First-principles data

HS2O4F3 (P-1); r2SCAN+D4; calculated electronic band gap 4.75 eV
U2VN4 (#139); r²SCAN; formation energy -1.45 eV per atom
LuAuS2 (R-3m); an optimally tuned hybrid (PBE-based, with a spin-orbit correction); calculated difference between the minimum direct gap and the fundamental gap with the optimally tuned hybrid functional 1.01 eV
CsGdGeS4 (#4); r2SCAN+rVV10; formation energy -1.50 eV per atom
HoO(OH) (P63mc); r2SCAN+rVV10 (remark: 4f moments left out); magnetization M 0.00 μB/atom
LiCuNbO4 (#15); DFT-LDA; formation energy -2.17 eV per atom
Co2CrCl6 (#58); r2SCAN+U+rVV10; average volume per atom 20.6 Å^3/atom
GdAcO3 (Pnma); PBEsol, Reuss's bound at 300 K; bulk modulus in the Reuss approximation at 300 K calculated with the PBEsol functional 129 GPa
Y5FeSb3 (#193); r²SCAN; largest local moment 2.47 μ_B; saturation magnetic polarisation Js 0.01 T; spin polarization ratio at the Fermi energy (absolute value) 18 %; energy gain of the FM state over the most stable alternative spin configuration 91 meV per magnetic atom
Ni3Cu (#166); r²SCAN; largest local moment 0.64 μ_B; saturation magnetic polarisation Js 0.47 T; spin polarization ratio at the Fermi energy (absolute value) 63 %; energy gain of the FM state over the most stable alternative spin configuration 17 meV per magnetic atom
ZrAl2 (Fd-3m); r²SCAN; mass density 4.57 g cm⁻³; energy relative to the most stable decomposition products -52 meV per atom; cohesion energy 4.90 eV per atom; density of states at the Fermi level 0.21 per eV per atom [experimental value: ZrAl2 (C14, MgZn2 type Laves phase, P63/mmc): density 4.56 g/cm³ (calculated from X-ray cell)]
NaAuIn2 (Cmcm); r²SCAN; mass density 8.07 g cm⁻³; cohesion energy 2.71 eV per atom; density of states at the Fermi level 0.31 per eV per atom
Cs3Pb3Bi (#11); r²SCAN; mass density 5.61 g cm⁻³; cohesion energy 2.25 eV per atom
CsNaTe (#129); an optimally tuned hybrid (PBE-based, with a spin-orbit correction); calculated difference between the minimum direct gap and the fundamental gap with the optimally tuned hybrid functional 0.10 eV
sudburyite (PdSb) (P63/mmc), (10-10) surface; r²SCAN; surface energy σ 0.74 J/m2
ThTl2Po3 (C2/m); r2SCAN+rVV10; calculated direct gap Eg^dir 1.73 eV
CdTi2Cl6 (#5); r2SCAN+U+rVV10; formation energy -1.65 eV per atom
In2SbAs (#122); HSE06+D3; average volume per atom 30.2 Å^3/atom
LuAu (#63); r²SCAN; average volume per atom 22.2 Å^3/atom [experimental value: LuAu (Pm-3m): volume 21.35 Å³/atom (diffraction)]
CuMnP2Se6 (#5); r2SCAN+rVV10; mass density 4.81 g cm⁻³; energy relative to the most stable decomposition products 3 meV per atom; cohesion energy 3.40 eV per atom; density of states at the Fermi level 0.34 per eV per atom
NiMn12Cl20F6 (#147); r2SCAN+U; magnetization M 1.49 μB/atom
RaSrTi2O6 (#36); r²SCAN; mass density 5.82 g cm⁻³; cohesion energy 6.28 eV per atom
CsRb3Hg2F4 (#99); r²SCAN; magnetization M 0.00 μB/atom
CdF2·2H2O (#12); r2SCAN+D4; mass density 3.54 g cm⁻³; energy relative to the most stable decomposition products 17 meV per atom
Na3Co2SbO6 (C2/m); r2SCAN+U; average volume per atom 11.1 Å^3/atom
Tl2SiSe3 (#2); HSEsol; magnetization M 0.00 μB/atom
MnO (#216); HSE; largest local moment 4.00 μ_B; saturation magnetic polarisation Js 0.00 T; energy gain of the FM state over the most stable alternative spin configuration -205 meV per magnetic atom [experimental value: MnO (Fm-3m): ordered moment 5 μB (for Mn, neutron diffraction)]
Ba2PdO2 (I4/mmm); HSE; formation energy -2.04 eV per atom
CaAuAs (#109); r²SCAN; mass density 7.51 g cm⁻³; energy relative to the most stable decomposition products 84 meV per atom; cohesion energy 3.70 eV per atom; density of states at the Fermi level 0.27 per eV per atom
LaMn2Ir4Si2 (#139); r²SCAN; magnetization M 0.00 μB/atom
KMgVO4 (#148); r²SCAN; G-modulus 29 GPa; elastic modulus 75 GPa
LiBiNi2O6 (#146); r²SCAN; largest local moment 1.60 μ_B; saturation magnetic polarisation Js 0.00 T; energy gain of the FM state over the most stable alternative spin configuration -3 meV per magnetic atom